Computed values

Q: What does DFT-LDA give for MgTe (magnesium telluride) [No. 129] (remark: doubtful: it relaxed to a cell whose proportions differ from the given one's by over 8%)?
A: The V/N is 28.4 Å^3/atom.
When MgTe (P63mc) is measured, the volume is 33.00 Å³/atom (diffraction).

Task: estimate the rigid-ion Morse (force field) result for akimotoite (magnesium metasilicate) [No. 148] (-1.5% strain applied along the [11̄00] axis).
Answer: V/N 9.2 Å^3/atom
As measured, unstrained MgSiO3 (R-3) has a volume of 8.75 Å³/atom (diffraction).

Task: estimate the mBEEF result for ScLiSe₂ [No. 166].
Answer: V/N 20.7 Å^3/atom

Task: estimate the SG4 result for Zn₂Be₃SeTe₄ [No. 160] (-2.25% strain applied along the [112̄0] axis).
Answer: V/N 22.9 Å^3/atom

Q: What does PBEsol0+SOC give for Hg₂STe [No. 156]?
A: The V/N is 28.9 Å^3/atom.

Task: estimate the MS-B86bl result for Pd₂Ba [No. 191].
Answer: V/N 26.2 Å^3/atom

Q: What does r²SCAN give for Rb₂Ge₂SbBi [No. 8]?
A: The V/N is 35.3 Å^3/atom.

Q: What does r²SCAN give for Y2Pt2Cd [C2/m]?
A: The V/N is 21.7 Å^3/atom.